Simulation summary

Compound & Space group & System & experiment & Method & Remark & Result \\
\hline
zinc-blende AlP & F-43m & - & band gap 2.4 eV (300 K) & HSEsol & - & computed band gap 2.21 eV \\
SrHfBi2Sb2 & #39 & +1.5% biaxial strain in the (100) plane & - & PBEsol & - & lattice constant a 18.37 Å; lattice constant b 6.290 Å; lattice constant c 6.164 Å; density 8.650 g/cm³; mean distance to the nearest neighbour 3.054 Å; shortest distance from Sr to its first shell of neighbours 3.346 Å \\
InAlTe3 & Cm & - & - & PET-OMAD-S (machine-learned potential) & doubtful: it includes the strain energy of another functional's geometry & formation energy -0.29 eV per atom \\
Mg2Pb3Se5 & #139 & - & - & optB88-vdW & - & computed smallest direct gap 0.696 eV \\
Th2N2BrCl & #11 & -3% biaxial strain in the (001) plane & - & PBEsol & - & energy relative to the unstrained cell 17.47 meV/atom; mean in-plane stress, positive in tension -5.051 GPa \\
scandium orthotantalate & #36 & - & - & PBEsol & - & lattice constant a 3.718 Å; lattice constant b 15.69 Å; lattice constant c 5.193 Å; density 6.359 g/cm³; mean distance to the nearest neighbour 1.955 Å; shortest distance from Sc to its first shell of neighbours 2.064 Å \\
rock-salt sodium bromide & - & +1.5% biaxial strain in the (111) plane & unstrained NaBr (Fm-3m): band gap 7.4 eV & HSE06 & - & computed band gap 5.07 eV \\
orthorhombic barium carbonate & #62 & - & volume 15.19 Å³/atom (diffraction) & PET-OMat-S (machine-learned potential) & - & volume 16.0 Å³ per atom \\
NiAg & #221 & - & - & revPBE & - & mean Fermi velocity 2.336 10⁵ m/s; largest spin moment on one atom 0.200 μB \\
Pt4GeV & #187 & -2.4% biaxial strain in the (0001) plane & - & r2SCAN & - & volume 14.8 Å³ per atom \\
Cu2AlGaS4 & I-4 & - & - & PBE+D3 & - & hole mass (harmonic mean over directions) 0.533 m_e \\
BiScSeTe2 & - & 2D slab & - & PBEsol & - & lattice constant a 4.083 Å; lattice constant b 7.189 Å; mean distance to the nearest neighbour 2.868 Å; height between the outermost atoms 7.045 Å; shortest distance from Te to its first shell of neighbours 2.868 Å; longest distance from Te to its first shell of neighbours 2.955 Å \\